Computed values

Ba2IrO4(100) (space group I4/mmm), 10.0-Å-thick slab
functional: GGA-PBEsol
calculated band gap: 0.0 eV
experiment: Ba2IrO4 (I4/mmm): band gap = 0.11 eV (film, 295 K, optical absorption edge)

NbWIr2 (space group Pmmm), neutral W vacancy, 32-atom cell, from the pure elements
functional: GGA-PBEsol
formation energy: 3.0 eV

post-perovskite MgGeO3 (space group Cmcm), Si incorporated on the Mg sublattice, 1 of 6 replaced
functional: DD-r2SCANH
calculated widest gap near the Fermi level: 2.981 eV
calculated gap between filled and empty levels: 2.634 eV
experiment: undoped MgGeO3 (Pbca): optical gap = 5.68 eV (polycrystal, 295 K, diffuse reflectance)

In2GaP2As (space group P-3m1)
functional: GGA-PBEsol
volume: 20 Å³/atom

Ru2Al3 (space group I4/mmm)
functional: WC
density of states within about 0.4 eV of the Fermi level: 0.340 states/eV per atom

CoCu (space group R-3m)
functional: TASK
density of states within about 0.2 eV of the Fermi level: 0.431 states/eV per atom
mean Fermi velocity: 6.293 10⁵ m/s
spin polarisation near the Fermi level: -42.44 %
largest spin moment on one atom: 1.864 μB

RbK2PtO4 (space group I-4m2)
functional: MACE-MPA-0 (machine-learned potential)
volume: 20 Å³/atom

BaBi3 (space group Pm-3m)
functional: HSE12s
density of states within about 0.2 eV of the Fermi level: 0.547 states/eV per atom

Sr2TiO3F2 (space group P4/nmm)
functional: BEEF-vdW
remark: doubtful: it includes the strain energy of another functional's geometry
formation energy: -3.5 eV/atom

Cs5CuBi2(11-20) (space group R-3m), 12.9-Å-thick slab
functional: MACE-MPA-0 (machine-learned potential)
surface energy: 0.1 J/m2

Mg2AgAlTe4 (space group I-42m), Ti incorporated on the Al sublattice, 1 of 5 replaced
functional: r²SCAN
calculated widest gap near the Fermi level: 0.738 eV
calculated gap between filled and empty levels: 0.720 eV

SrSiS3 (space group Pm-3m)
functional: GGA-PBEsol
volume: 20 Å³/atom

In3P2As (space group Pm), neutral In on the As site (site 2 of 2), 24 atoms per supercell, pure elements as reference
functional: HSE
remark: doubtful: it includes the strain energy of another functional's geometry
formation energy: 2.7 eV

A15 Nb3Al, Ir incorporated on the Al sublattice, 1 of 8 replaced
functional: r²SCAN
density of states within about 0.4 eV of the Fermi level: 1.070 states/eV per atom

Cd8SSe7 (space group P3m1), Zn substituting for Cd (site 7 of 8), 1 in 24
functional: DFT-LDA
remark: doubtful: it includes the strain energy of another functional's geometry
substitution energy: -0.3 eV

Ti3TaC2N2 (space group R-3m), vanadium incorporated on the Ta sublattice, 1 of 4 replaced
functional: r²SCAN
substitution energy: 0.4 eV

TiCoNi2Al4 (space group P4/mmm), neutral Al-site vacancy, 32 atoms per supercell, pure elements as reference
functional: HSE
remark: doubtful: it includes the strain energy of another functional's geometry
formation energy: 2.2 eV

PbO2 (space group Pnma)
functional: MS-B86bl
calculated band gap: 0.0 eV
experiment: PbO2 (β, P42/mnm): optical gap = 1.7 eV

Cu2ZnSiSe4 (space group Pmn21), Ge substituting for Se (site 3 of 3), 1 in 16
functional: DD-r2SCANH
calculated widest gap near the Fermi level: 0.850 eV
calculated gap between filled and empty levels: 0.706 eV
experiment: undoped Cu2ZnSiSe4 (orthorhombic, wurtzite-derived, Pmn21): band gap = 2.2 eV

VPd2Ag (space group Cmmm)
functional: PBEsol+DMFT
largest lasting moment of a d shell in the paramagnet: 0.877 μB
largest instantaneous moment of a d shell: 2.154 μB
mass enhancement of the quasiparticles: 1.621

rhombohedral LaGaO3 (space group R-3c), Sc substituting for Ga, 1 in 6
functional: HSE
calculated widest gap near the Fermi level: 5.706 eV
calculated gap between filled and empty levels: 5.706 eV
experiment: undoped LaGaO3 (orthorhombic perovskite, Pnma): band gap = 4.4 eV

YRu2Ga2C (space group P4/mmm), Ag incorporated on the Ru sublattice, 1 of 8 replaced
functional: r2SCAN+rVV10
density of states within about 0.4 eV of the Fermi level: 0.436 states/eV per atom

ordered LaP0.25Sb0.75 (space group Cmmm)
functional: r²SCAN
density: 5.921 g/cm³
mean distance to the nearest neighbour: 3.174 Å
lattice constant a: 9.122 Å
lattice constant b: 12.88 Å
lattice constant c: 4.545 Å
mean distance from Sb to its 6 nearest neighbours: 3.250 Å

Cs2ZnSnTe3Se (space group Cm)
functional: GAM
formation energy: -0.6 eV/atom